Computed values

Crystal & Symmetry & System & Theory & Remark & Result & measured \\
\hline
K$_4$BaI$_6$ & Cmcm & - & HSE06 & - & calculated energy band gap 4.61 eV & - \\
Y$_2$AuZn$_{16}$(11-20) slab & R3m & - & r2SCAN & - & surface energy 1.25 J m⁻² & - \\
AuAsO$_4$ & C2/c & - & DD-r2SCANH with spin-orbit coupling & - & calculated energy band gap 4.80 eV & - \\
MgHfN$_2$ & I4$_1$/amd & - & HSE06 & - & formation energy -1.54 eV atom⁻¹ & - \\
Sm$_2$C$_2$Te(31-1) slab & C2/c & - & r2SCAN & - & surface energy 0.58 J m⁻² & - \\
Sm$_2$As$_4$O$_9$ & P-1 & - & r2SCAN+rVV10 & - & mean atomic volume 14.9 Å3/atom & - \\
Ti3Zn2In2 & Cmmm & - & r2SCAN & - & magnetic moment per atom 0.00 μB/atom & - \\
Nb$_7$P$_4$(001) slab & C2/m & - & r2SCAN & - & surface energy 2.21 J m⁻² & - \\
Hf4Co2In5 & P2/m & (10-3) surface & r2SCAN & - & work function 4.38 eV & - \\
ordered In$_{0.75}$Al$_{0.25}$P & P-43m & - & r2SCAN & - & mean atomic volume 24.3 Å3/atom & - \\
CuSi$_2$P$_3$ & Cc & - & r2SCAN & - & equilibrium morphology flatness 1.04 & - \\
TbTiP & P4/nmm & - & r2SCAN & - & elongation of the equilibrium crystal habit 1; equilibrium morphology flatness 1.49; Wulff area ratio A$_{hkl}$/A$_{total}$ for the dominant form 31 %; surface energy weighted by Wulff facet area fractions 1.37 J m⁻²; energy of formation of a 5 nm nanocrystal -1.023 eV atom⁻¹; Wulff crystal sphericity 0.92 & - \\
Mg2ZrO4 & Imma & - & r2SCAN & - & calculated smallest direct band-gap energy E$_g$,dir 4.41 eV & - \\
alpha-Ta$_5$Si$_3$ & I4/mcm & isolated Mo impurity & r2SCAN & - & Mo solution enthalpy -0.77 eV; Mo solution enthalpy at saturation -0.20 eV; misfit volume of Mo -2.8 Å3 & - \\
ZrTa$_3$N$_6$(30-1) slab & P2$_1$/m & - & r2SCAN & - & energy of hydrogen adsorption with the regularized-restored SCAN (r²SCAN) functional -0.62 eV & - \\
MnCo$_2$Ga$_4$(112) slab & P4/mmm & - & RPBE & - & DFT (RPBE) adsorption energy for N* 0.12 eV & - \\
Aurivillius-phase CaBi$_2$Nb$_2$O$_9$(511) slab & - & - & r2SCAN & - & surface energy 0.94 J m⁻² & - \\
BaSrMgWO$_6$(110) slab & F-43m & - & r2SCAN & - & surface energy 1.18 J m⁻² & - \\
α-PbO2-type SnO$_2$ & - & K$_{\mathrm{i}}$ & a hydrogen-like model (on r2SCAN's band mass) & a hydrogen-like estimate & depth of the donor charge transition level from the CBM 0.02 eV; trap depth of the deepest defect level, relative to the nearest band edge 0.02 eV & - \\
Li$_{12}$BiFe$_4$O$_3$(HPO$_4$)$_3$(PO$_4$)$_4$(OH) & P1 & - & r2SCAN+U & - & bulk modulus K 62 GPa & - \\
Nb$_4$ZnSi(201) slab & P4/mcc & - & r2SCAN & - & work function 3.94 eV & - \\
SrCa(CO3)2 & Pmc21 & - & r2SCAN & - & mean atomic volume 12.3 Å3/atom & volume 12.24 Å³/atom (diffraction) \\
GdPd$_3$(111) slab & Pm-3m & - & RPBE & - & DFT (RPBE) adsorption energy for H* -0.60 eV & - \\
BiInTeO$_6$ & P-31c & - & r2SCAN & - & shear modulus of elasticity 62 GPa; elastic modulus 162 GPa & - \\